Crystal & Space group & System & experiment & Functional & Remark & Result \\
\hline
TiMoAl2 & Imm2 & (010) surface, 12.6 Å film & - & mBEEF & - & electronic density of states near the Fermi level (within about 0.2 eV) 0.665 states/eV per atom \\
Ti2NbC & #12 & (010) facet, slab thickness = 10.6 Å & - & r2SCAN & - & electronic density of states near the Fermi level (within about 0.2 eV) 0.869 states/eV per atom \\
Fe4Ge & - & film, in (110) orientation,, around 9 Å in thickness & - & PBEsol & - & electronic density of states near the Fermi level (within about 0.2 eV) 0.856 states/eV per atom; near-EF spin polarization -27.35 %; maximum site-projected spin moment 2.598 μ_B \\
Hf2S3 & - & film, in (010) orientation,, thickness of about 11 Å, with substitution of the outermost S by O & - & r2SCAN & - & electronic density of states near the Fermi level (within about 0.2 eV) 0.392 states/eV per atom \\
TiZnGa & #194 & (11-20) facet, slab thickness = 8.4 Å & - & PBEsol & - & electronic density of states near the Fermi level (within about 0.2 eV) 0.710 states/eV per atom \\
TlFeSe2 & #12 & (100) facet, slab thickness = 10.3 Å & - & r2SCAN & not the ground state; doubtful & electronic density of states near the Fermi level (within about 0.2 eV) 0.774 states/eV per atom \\
ZrAuGa & #186 & - & - & HSE03 & - & electronic density of states near the Fermi level (within about 0.2 eV) 0.256 states/eV per atom \\
EuHg & #221 & (110) facet, slab thickness = 5.4 Å & - & HISS & doubtful & electronic density of states near the Fermi level (within about 0.2 eV) 0.672 states/eV per atom \\
TiCoGe2 & P4/nmm & (100) surface, 7.4 Å film & - & r2SCAN+rVV10 & - & electronic density of states near the Fermi level (within about 0.2 eV) 0.567 states/eV per atom \\
Hf6Sb2As & - & film, in (10-10) orientation,, about 13 Å thick, orientation given in the ordered crystal's axes, with niobium in place of the outermost hafnium & - & LDA & - & electronic density of states near the Fermi level (within about 0.2 eV) 0.754 states/eV per atom \\
FeB & Cmcm & - & FeB (Pnma): ordered moment = 1.1 μB (for Fe, 4 K, magnetisation) & PBEsol & - & electronic density of states near the Fermi level (within about 0.2 eV) 0.803 states/eV per atom; ⟨vF⟩ 2.489 10⁵ m/s; near-EF spin polarization -55.85 %; maximum site-projected spin moment 1.169 μ_B \\
Au5BiS4 & #2 & (100) facet, slab thickness = 4.0 Å & - & PBEsol & - & electronic density of states near the Fermi level (within about 0.2 eV) 0.322 states/eV per atom \\
TaWMo & I4mm & (100) surface, 12.7 Å film & - & PBEsol & - & electronic density of states near the Fermi level (within about 0.2 eV) 0.816 states/eV per atom \\
BaLaAu4 & #191 & (11-20) facet, slab thickness = 9.5 Å & - & r2SCAN+SOC & - & electronic density of states near the Fermi level (within about 0.2 eV) 0.542 states/eV per atom \\
YHfCu4 & #123 & (101) facet, slab thickness = 9.3 Å & - & PBEsol & - & electronic density of states near the Fermi level (within about 0.2 eV) 0.767 states/eV per atom \\
Fe5Ni7 & #12 & (100) facet, slab thickness = 15.8 Å & - & WC & - & electronic density of states near the Fermi level (within about 0.2 eV) 0.883 states/eV per atom; near-EF spin polarization -66.85 %; maximum site-projected spin moment 3.114 μ_B \\
Cu2InSeS2 & #9 & (010) facet, slab thickness = 17.4 Å & - & LDA & - & electronic density of states near the Fermi level (within about 0.2 eV) 0.555 states/eV per atom \\
Sr2PdCuAs4 & - & film, in (110) orientation,, around 8 Å in thickness, indices relative to the ordered structure's axes & - & BEEF-vdW & - & electronic density of states near the Fermi level (within about 0.2 eV) 0.461 states/eV per atom \\
uranium monoantimonide & #225 & (001) facet, slab thickness = 15.2 Å & - & r2SCAN & - & electronic density of states near the Fermi level (within about 0.2 eV) 1.150 states/eV per atom; near-EF spin polarization 86.43 %; maximum site-projected spin moment 2.719 μ_B \\
In2Te & #164 & - & - & r2SCAN+SOC & - & electronic density of states near the Fermi level (within about 0.2 eV) 0.302 states/eV per atom; ⟨vF⟩ 7.882 10⁵ m/s \\
MgScNiCu & #216 & (110) facet, slab thickness = 8.8 Å & - & HSEsol & - & electronic density of states near the Fermi level (within about 0.2 eV) 0.495 states/eV per atom \\
La5GaSe4 & I4/m & (100) surface, 9.6 Å film & - & PBEsol & - & electronic density of states near the Fermi level (within about 0.2 eV) 0.600 states/eV per atom \\
Ag5Te2Se & C2/c & (010) surface, 13.4 Å film & - & r2SCAN & - & electronic density of states near the Fermi level (within about 0.2 eV) 0.435 states/eV per atom \\
Sc6MnAs2 & #189 & (10-10) facet, slab thickness = 6.2 Å & - & HSE06 & - & electronic density of states near the Fermi level (within about 0.2 eV) 0.847 states/eV per atom \\